First-principles data

Compound	Space group	System	Functional	Remark	Result	experiment
trigonal ordered InP0.5Sb0.5	P3m1	-	DFT-HSE06	-	theoretical band gap 0.00 eV	-
monoclinic Ga2 Mn7 O6	C2/m	-	DFT-PBEsol	-	volume 10.9 Å³/atom	-
CaSnC2O6	R-3	+1.5% biaxial strain in the (0001) plane	SevenNet-l3i5 (machine-learned potential)	-	energy relative to the unstrained cell 1.827 meV/atom; mean in-plane stress, positive in tension 1.437 GPa	-
C40 TiSi2	-	-2% biaxial strain in the (10-10) plane	DFT (LDA)	-	volume 13.1 Å³/atom	unstrained TiSi2 (Fddd): volume 14.14 Å³/atom (diffraction)
monoclinic O7 Sr1 Ti3	P21/m	+2% uniaxial strain along [100]	G0W0+BSE	-	binding energy of the lowest direct exciton 0.644 eV; refractive index at 589 nm with excitons 2.176	-
hexagonal C1 Cd1 F1 Na1 O3	P-6m2	-	DFT-r2SCAN	-	energy of formation -1.86 eV/atom	-
orthorhombic Fe3 O5 Sr2	Cmmm	-	DFT-r2SCAN	-	volume 13.7 Å³/atom	-
orthorhombic ordered Mg0.25Zn0.75S0.25Te0.75	Amm2	+2% uniaxial strain along [100], other dimensions held	DFT-r2SCAN	-	mean electron mass 0.15 m_e	-
tetragonal Co1 Ir2 W1	I4/mmm	spins up-down-up-down	DFT (LDA)	-	net moment 0.00 μB/atom	-
tetragonal Pb1 Pd6 Sb1	P4/mmm	-	N12	-	density of states within about 0.2 eV of the Fermi level 0.475 states/eV per atom	-
orthorhombic Al1 Cu3 Nb1	Cmcm	+1.5% uniaxial strain along [001]	DFT-HSE06	-	theoretical band gap 0.00 eV	-
orthorhombic Cd2 Sr1 Te4 Y1	Imma	Imma order with 62% unlike pairs	DFT-PBEsol	-	density of states within about 0.4 eV of the Fermi level 0.399 states/eV per atom; highest zone-centre vibration of the computed cell 161.9 cm⁻¹; energy relative to the P2/m order -15.38 meV/atom	-
tetragonal B1 Ba1 Pt3	P4mm	-	DFT-r2SCAN	-	volume 17.5 Å³/atom	-
Cd6ZnTe7	R3m	-	DFT-HSE06	-	theoretical band gap 1.51 eV	-
ScSb3Se4Te2	Cm	-1% uniaxial strain along [010]	rev-vdW-DF2	-	mean electron mass 0.27 m_e	-
tetragonal Al4 Mn1 Rh2	P4/mmm	-	BLYP	doubtful: it includes the strain energy of another functional's geometry	energy of formation -0.77 eV/atom	-
NbRu3O8	C2/m	at 20 GPa	BEEF-vdW	-	density of states within about 0.4 eV of the Fermi level 0.688 states/eV per atom	-
rhombohedral ordered Cd0.5Mg0.5S0.5Se0.5	R3m	-	DFT-HSE06	-	energy of formation -1.11 eV/atom	-
tetragonal C1 S2	P42/mnm	at 1.5 GPa	mBJ	-	mean electron mass 1.24 m_e	-
triclinic C2H8ClNOGe	P-1	-	evGW0@PBEsol	-	theoretical band gap 6.90 eV	-
tetragonal Ce1 P2 Pt2	I4/mmm	-	DFT-PBEsol	-	volume 16.8 Å³/atom	-
trigonal As1 B6 P2 Sb3	P3m1	-	DFT-PBEsol	-	shear modulus (Hill average) 100.2 GPa; Young's modulus (Hill average) 237.4 GPa; elastic constant C11 261.8 GPa; elastic constant C12 71.07 GPa; elastic constant C13 31.77 GPa; elastic constant C33 339.3 GPa	-
rhombohedral Cd2 Cl1 P1	R3m	-	PET-OMAD-S (machine-learned potential)	-	shear modulus (Hill average) 11.16 GPa; Young's modulus (Hill average) 30.08 GPa; elastic constant C11 77.94 GPa; elastic constant C12 45.46 GPa; elastic constant C13 13.48 GPa; elastic constant C33 34.92 GPa	-
hexagonal K3Bi	P63/mmc	-	DFT (LDA)	-	lowest optical phonon at the zone centre (negative if imaginary) 29.84 cm⁻¹	-